DFT results

Formula  Space group  Case  Theory  Remark  Result  measured
Ba2MgCa  Imm2  -  optB88-vdW  -  average DOS within approximately ±0.4 eV of the Fermi level 1.076 states/eV per atom  -
Mn2CoGa  F-43m  -  HSE06  doubtful  minimum optical phonon frequency ω_min at the Γ point (imaginary modes negative) 146.7 cm⁻¹  -
yttrium aluminum arsenide (YAlAs2)  P3m1  -  MACE-MPA-0 (machine-learned potential)  doubtful: the cell is unstable against strain in DFT  G_H 10.70 GPa; Young's modulus (Voigt–Reuss–Hill average) 30.09 GPa; elastic constant C11 71.64 GPa; elastic constant C12 31.90 GPa; elastic constant C13 45.12 GPa; elastic constant C33 108.8 GPa  -
ordered V2Ir3Al0.5In0.5  I4/mmm  -  HISS  -  average DOS within approximately ±0.4 eV of the Fermi level 0.614 states/eV per atom  -
strontium hexafluorogermanate (SrGeF6)  R-3m  -  r2SCAN  -  conduction-band effective mass 0.59 mₑ  -
ordered HgSn0.5Ge0.5Sb2  I-4  -  PBEsol+D3(BJ)  -  average DOS within approximately ±0.2 eV of the Fermi level 0.076 states/eV per atom  -
iron vanadium fluoride (FeVF6)  Fm-3m  using the FeNbF6 cell parameters  r2SCAN  -  average nearest-neighbor distance ⟨d_NN⟩ 1.992 Å; avg. NN distance at the V site (6 neighbors) 1.990 Å  -
La-Mg-Al compound LaMg6Al2  P4/mmm  -  PET-OMat-S (machine-learned potential)  without LO-TO splitting  maximum zone-center phonon frequency (no LO-TO splitting) 360 cm⁻¹  -
strontium yttrate (SrY2O4)  Fd-3m  -  LDA  -  mean atomic volume 15.9 Å³/atom  SrY2O4 (Pnma): volume 14.58 Å³/atom (diffraction)
Ca2CdIBr5  Cm  uniaxial ε_[010] = +2.4%, ε_⊥ = 0  HSE06+D3(BJ)  -  computed E_g 3.77 eV  -
silver tin antimonide (AgSnSb)  Ima2  -  HSE06  -  mean atomic volume 24.0 Å³/atom  -
KTaN2  I-42d  -  PET-MAD-S 1.6 (machine-learned potential)  -  minimum optical phonon frequency ω_min at the Γ point (imaginary modes negative) 76.14 cm⁻¹  -
zinc-blende cadmium monosulfide  F-43m  -  evGW@r²SCAN  -  computed direct band gap 2.486 eV  band gap 2.42 eV (sphalerite, 298 K)
Ta5Hg  P4/mmm  -  LDA  -  mean atomic volume 17.7 Å³/atom  -
elemental nitrogen (N)  P63/mmc  at p = 1 GPa  DD-PBE0  -  computed E_g 13.68 eV  N2 (Pa-3): optical gap 8.5 eV (film, 6 K, VUV absorption)
zirconium tungsten selenide (ZrWSe4)  P2/m  -  rVV10  -  average DOS within approximately ±0.2 eV of the Fermi level 0.581 states/eV per atom; G_H 26.34 GPa; Young's modulus (Voigt–Reuss–Hill average) 65.07 GPa; ν_VRH 0.235  -
Ga2Al4N5P  P3m1  -  HSEsol+SOC  -  mean atomic volume 11.8 Å³/atom  -
Ti-Hf-Al compound Ti6HfAl  P-6m2  -  mBEEF  -  average DOS within approximately ±0.2 eV of the Fermi level 0.817 states/eV per atom  -
bismuth thiobromide (BiSBr)  P21/m  -  HSE06+D3  -  computed E_g 2.17 eV  BiSBr (Pnma): optical gap 1.96 eV (optical absorption)
TaV4CN4  P3m1  -  PBEsol  -  bulk modulus 342 GPa  -
nickel(II) perrhenate (NiRe2O8)  P-3m1  +1% biaxial strain parallel to (0001)  r²SCAN+rVV10  -  strain along the (0001) plane normal -2.078 %  -
lanthanum gold telluride (LaAuTe)  P4/nmm  -  PET-OMat-S (machine-learned potential)  -  elastic constant C44 1.79 GPa; ν_VRH 0.436  -
Co4N  Pm-3m  +3% biaxial strain in the (111) plane, other dimensions held  r2SCAN  -  net magnetic moment μ 1.38 μ_B/atom  -
Zn-Pd compound ZnPd3  I4/mmm  -  PBEsol  without LO-TO splitting  maximum zone-center phonon frequency (no LO-TO splitting) 225 cm⁻¹  -
LuMgNO  P4/mmm  +1% biaxial strain in the (110) plane  PET-OMAD-S (machine-learned potential)  -  mean atomic volume 11.7 Å³/atom  -
Hg2Ge2P3Sb  C2  -  PET-OMat-S+D3(BJ) (machine-learned potential)  -  minimum optical phonon frequency ω_min at the Γ point (imaginary modes negative) 32.18 cm⁻¹  -
magnesium osmium oxide (MgOsO4)  Pnc2  -  MACE-MPA-0 (machine-learned potential)  without LO-TO splitting  maximum zone-center phonon frequency (no LO-TO splitting) 677 cm⁻¹  -
Ti3Ta2NbCu3Ru3  Cmm2  -  PET-OMat-S (machine-learned potential)  -  mean atomic volume 15.1 Å³/atom  -
cadmium gallium bismuth oxide (Cd2GaBiO6)  R3  -  MS1  -  harmonic average of the effective mass of holes over crystal directions 1.940 mₑ  -
InGa6As7  I-4m2  -  r2SCAN  -  harmonic average of the effective mass of holes over crystal directions 0.109 mₑ  -
ordered W0.75Mo0.25S2  P-6m2  -  r²SCAN+rVV10  without LO-TO splitting  maximum zone-center phonon frequency (no LO-TO splitting) 473 cm⁻¹  -
tin platinum selenide (Sn2PtSe6)  P-31m  -0.75% biaxial strain parallel to (0001)  rVV10  without LO-TO splitting  maximum zone-center phonon frequency (no LO-TO splitting) 215 cm⁻¹  -